Simulation summary

When ZnPb<sub>3</sub>S<sub>3</sub>Se in R3m is calculated with HSE06, the calculated smallest direct gap is 0.910 eV.
We ran HSE06 on GaSnO<sub>3</sub> in P-31m and found that its calculated smallest direct gap is 2.912 eV.
We ran HSE06 on SnHg<sub>3</sub>Se<sub>4</sub> in I-42m and found that its calculated smallest direct gap is 1.622 eV.
When S in Pnnm ((010) plane strained biaxially by +1.6%) is calculated with GW (G0W0 from r2SCAN), the calculated smallest direct gap is 3.902 eV.
When YZrNO<sub>2</sub> in I2<sub>1</sub>2<sub>1</sub>2<sub>1</sub> (at 4 gigapascals) is calculated with DD-PBE0, the calculated smallest direct gap is 4.054 eV.
We ran vdW-DF3-opt1 on Bi<sub>2</sub>YS<sub>4</sub>Cl in C2/m and found that its calculated smallest direct gap is 1.740 eV.
We ran r2SCAN50 on InSb3S2Te4 in Pm (+1% biaxial strain in the (001) plane) and found that its calculated smallest direct gap is 2.504 eV.
When Mg<sub>2</sub>PbZnS<sub>4</sub> in Pm is calculated with LDA, the calculated smallest direct gap is 1.936 eV.
We ran B1WC on beta-InSe in P6<sub>3</sub>/mmc (at 1 gigapascals) and found that its calculated smallest direct gap is 1.216 eV. Measurements on InSe (P63/mmc) at ambient pressure find a band gap of 1.34 eV (single crystal, 17 K, optical absorption edge).
When Rb<sub>3</sub>K<sub>2</sub>LiP<sub>2</sub> in R-3m is calculated with TASK, the calculated smallest direct gap is 3.105 eV.
When C<sub>12</sub>H<sub>6</sub>N<sub>2</sub>O<sub>2</sub>S<sub>2</sub> in P2<sub>1</sub>/c (at 2 gigapascals) is calculated with HSE06+D3(BJ), the calculated smallest direct gap is 1.498 eV.
We ran HSE06 on CsSn<sub>2</sub>Br<sub>5</sub> in I4/mcm ([110] axis strained uniaxially by -3%) and found that its calculated smallest direct gap is 3.350 eV. Measurements on unstrained CsSn2Br5 (I4/mcm) find an optical gap of 3.3 eV (powder, diffuse reflectance).